Compound  Symmetry  System  Method  Remark  Atomic volume [Å3/atom]  measured
PbCl2-type BaF2  -  -  GGA-PBEsol  -  17  BaF2 (Fm-3m): volume = 19.86 Å³/atom (diffraction)
Al5As4In2P3  R3m  -0.5% equibiaxial strain in (0001)  PET-OMAD-S (machine-learned potential)  -  23  -
O6Si2Sn  Ima2  -  HSE06  -  16  -
TiSiO4  I-4  -  MS-B86bl  -  21  -
Ba3MgO  Pm-3m  -  MS0  -  35  -
ordered Sn0.5Si0.5O2  I-4  under an applied pressure of 2.5 GPa  rigid-ion Morse (force field)  -  19  -
AlPdSn  F-43m  -  GGA-PBEsol  -  19  -
AuNbZn  Cmcm  -  MACE-MPA-0 (machine-learned potential)  doubtful: it relaxed to a cell whose proportions differ from the given one's by over 8%  17  -
AlCuSe4Sn  I-4  +1% equibiaxial strain in (001)  LDA  -  24  -
MgZn4O5  I-4m2  -  r²SCAN  -  12  -
Mo2P3  P-6m2  -  r²SCAN  -  16  -
Pb2SeTe  R-3m  -1.5% biaxial strain in the (0001) plane  CHGNet 0.3.0 (machine-learned potential)  -  33  -
ordered Sc0.25In0.5Al0.25N  R-3m  +2.4% equibiaxial strain in (0001)  LDA  -  11  -
CoCuPd8  Cmmm  under an applied pressure of 9 GPa  GAM  -  14  -
Ga2TiZn  P4/mmm  -  MS2  -  15  -
O2Sn  Fddd  -  BEEF-vdW  -  14  O2Sn (P42/mnm): volume = 11.92 Å³/atom (diffraction)
Nb5Pt3  Cmmm  -  optB88-vdW  -  17  -
Au2NiZn  I-4m2  -  MACE-MPA-0 (machine-learned potential)  -  15  -
AsLi2Rb  Fm-3m  -  LDA  -  20  -
SrCa4CdTe6  C2/m  -  GGA-PBEsol  -  31  -
Cu2Ti  P6/mmm  -  LDA  -  12  -
KNO3-III  -  -0.5% equibiaxial strain in (10-10)  r²SCAN  -  15  unstrained KNO3 (R3m): volume = 15.53 Å³/atom (298 K, diffraction)
CNTiV  R3m  under an applied pressure of 2.5 GPa  HISS  -  9  -
CuGaIrPd  F-43m  +2% equibiaxial strain in (001)  rSCAN  -  14  -